Simulation summary

Q: What does DFT-LDA give for orthorhombic Ni3(BO3)2 (nickel orthoborate) (space group Pnnm, No. 58)?
A: The static k value is 13.

Task: estimate the DFT (PBE) result for rhombohedral nickel subsulfide.
Answer: a 5.723 Å and unit-cell edge length c 7.134 Å
In the lab, it shows a = 5.741, c = 7.139 Å (heazlewoodite).

Task: estimate the DFT (PBEsol) result for pyrite iron disulfide (space group Pa-3, No. 205) (on the r2SCAN structure) (remark: on the structure from r²SCAN).
Answer: high-frequency relative permittivity 21.0
When it is measured, the electronic permittivity is 21.32 (infrared reflectivity oscillator fit).

Task: estimate the r2SCAN+D4 result for cesium tin(IV) iodide double perovskite (remark: the highest of several).
Answer: zone-centre longitudinal optic mode frequency 175 cm⁻¹

Task: estimate the r2SCANh result for monoclinic cadmium metasilicate.
Answer: cell volume per atom 13 Å³ per atom
Measurements on it find a volume of 12.62 Å³/atom (293 K, diffraction).

Task: estimate the MS2 result for orthorhombic Rb(H2SeO3)(HSeO3) (space group P2_12_12_1, No. 19).
Answer: E_f -1.1 eV/atom

Task: estimate the SCAN result for cubic LaOs4Sb12 (space group Im-3, No. 204).
Answer: a 9.311 Å
Measurements on it find a = 9.309 Å (filled skutterudite, powder X-ray diffraction).

Task: estimate the r2SCAN with independent particles and HSE06's gap, at 589 nm result for cubic barium fluoride (on the r2SCAN structure).
Answer: refractive index n 1.51 and birefringence Δn 0.000
As measured, it has a refractive index of 1.45.